Calculated properties

With rev-vdW-DF2, we obtain for WSTe in R3m, No. 160 (remark: doubtful) a lattice contribution to the c-axis thermal conductivity at room temperature of 3.262 W/mK.

With HSE06, we obtain for Sc2MoAl2Ga in C2/m (+1.8% shear strain between [010] and [100]) a softest optical mode frequency at q = 0 (negative if unstable) of 129.6 cm⁻¹.

When HfS2 (1T, P-3m1) at ambient pressure is measured, the highest zone-centre phonon is 340.2 cm⁻¹ (300 K, Raman scattering). With HSE06+D3, we obtain for HfS2 in R-3m (at 0.5 GPa) (remark: without LO-TO splitting) a maximum zone-center phonon frequency (no LO-TO splitting) of 339 cm⁻¹.

With PBEsol, we obtain for ordered In2As0.5P0.5Bi in I-4, No. 82 ((001) biaxial strain, ε_∥ = +1.5%, ε_⊥ = 0) a softest optical mode frequency at q = 0 (negative if unstable) of 33.30 cm⁻¹.